DFT results

rhombohedral gold zinc antimonide (Au2ZnSb) (R3m) by DFT (PBEsol) -> stiffness matrix element C13 93.16 GPa, stiffness matrix element C33 144.7 GPa, stiffness matrix element C44 52.37 GPa, ħω_p (directional average) 6.621 eV, intraband plasma energy for polarisation parallel to the basal plane 7.141 eV, c-axis unscreened plasma energy 5.432 eV
rhombohedral Sr2Ir3Rh intermetallic (R-3m) by SG4 -> mean atomic volume 18.6 Å^3/atom
trigonal Ga3B3As4Sb2 (P3m1) by HSE06 hybrid DFT (remark: doubtful: it includes the strain energy of another functional's geometry) -> E_form 0.08 eV per atom
orthorhombic molybdenum diphosphide (Cmc2_1), shear strain of +2.25% between the [001] and [010] directions by HSE06 hybrid DFT -> calculated band-gap energy 0.00 eV; vs lab value: unstrained MoP2 (orthorhombic Cmc21): band gap 0 eV (metallic, no gap)
orthorhombic WMoIrAl intermetallic (Pmmm) by HSE06 hybrid DFT (remark: doubtful) -> mean magnitude of the group velocity on the Fermi surface 4.671 10⁵ m/s
monoclinic CdZn2C3N6 (C2/m) by DFT (PBEsol) -> average high-frequency dielectric constant 4.899, n_avg (long-wavelength limit, mean over directions) 2.213
rhombohedral W4Nb3 intermetallic (R3m) by DFT (PBEsol) -> mean atomic volume 16.3 Å^3/atom
CaMgAsCl (R-3m) by rVV10 -> lowest zone-center optical phonon frequency (negative if imaginary) 72.83 cm-1
rhombohedral sodium aluminum sulfide (NaAlS2) (R-3m) by r2SCAN meta-GGA (remark: doubtful) -> hole effective mass mh* harmonically averaged over directions 0.795 m_e
YTaO4 (Pnc2), on the lattice of ScTaO4 by LAK -> calculated band-gap energy 4.32 eV; vs lab value: unstrained YTaO4 (phase not stated): optical gap 5.1 eV (absorbance spectrum)
rhombohedral sodium copper aluminum oxide (NaCuAl2O4) (R-3m), (2,2) superlattice by GAM -> E_form -1.71 eV per atom
tetragonal Ca2Ba2As2O (I4/mmm) by r2SCAN meta-GGA -> lowest zone-center optical phonon frequency (negative if imaginary) 68.76 cm-1, average lattice thermal conductivity at 300 K 3.481 W/m-K, lattice thermal conductivity κ⊥ (normal to c) at 300 K 4.292 W/m-K, mean κ_lat of the monoisotopic crystal at T = 300 K 3.506 W/m-K
FeSi-type RuGe by r2SCAN meta-GGA (remark: without LO-TO splitting) -> highest phonon wavenumber at q = 0 (without LO–TO splitting) 299 cm-1
monoclinic PdTeI2 (P2_1/m) by GAM -> density of states within about 0.4 eV of the Fermi energy 0.234 states/eV per atom
PtZn2Si (P63/mmc) by r2SCAN meta-GGA -> ρab (phonon-limited, 300 K) 14.94 μΩ cm, phonon-induced electrical resistivity in the c direction at 300 K 56.48 μΩ cm, electron-phonon coupling parameter 0.443, conduction-electron mean free path at 300 K 10.55 nm
hexagonal YRh3Ga2 intermetallic (P6/mmm) by DFT (PBEsol) -> Voigt–Reuss–Hill shear modulus 85.85 GPa, E_VRH 219.6 GPa, stiffness matrix element C11 263.1 GPa, stiffness matrix element C12 90.88 GPa, stiffness matrix element C13 119.3 GPa, stiffness matrix element C33 321.4 GPa
cubic MgLa2Al intermetallic (Fm-3m) by r2SCAN meta-GGA -> D_calc 4.681 g/cc, mean NN distance 3.360 Å, a-axis length 7.758 Å, average nearest-neighbor distance at the 8-coordinate La site 3.360 Å
La2P (Pnnm) by PET-OMat-S (machine-learned potential) -> Voigt–Reuss–Hill shear modulus 17.22 GPa, E_VRH 45.51 GPa, polycrystalline Poisson's ratio ν (Hill average) 0.321, aggregate compressional wave velocity VP 3.570 km s⁻¹, polycrystalline transverse sound velocity 1.831 km s⁻¹, θD^el 189.8 K
CaNiZn4 (P-6m2) by SevenNet-0 (machine-learned potential) (remark: without LO-TO splitting) -> highest phonon wavenumber at q = 0 (without LO–TO splitting) 232 cm-1
tetragonal Ni2CuIn intermetallic (I4/mmm) by r2SCAN+rVV10 -> mean atomic volume 12.7 Å^3/atom
rhombohedral Hf2NSe (R3m) by DFT (PBEsol) (remark: without LO-TO splitting) -> highest phonon wavenumber at q = 0 (without LO–TO splitting) 495 cm-1
tetragonal NiCu8 intermetallic (I4/mmm) by PET-OMat-S (machine-learned potential) -> bulk modulus 151 GPa
monoclinic Al2Ag2STeSe2 (C2), under biaxial strain of +0.5% in the (001) plane by DFT (PBEsol) (remark: doubtful) -> average high-frequency dielectric constant 7.578, n_avg (long-wavelength limit, mean over directions) 2.753
tetragonal In5P2As3 (I-4m2) by MACE-MPA-0 (machine-learned potential) (remark: without LO-TO splitting) -> highest phonon wavenumber at q = 0 (without LO–TO splitting) 310 cm-1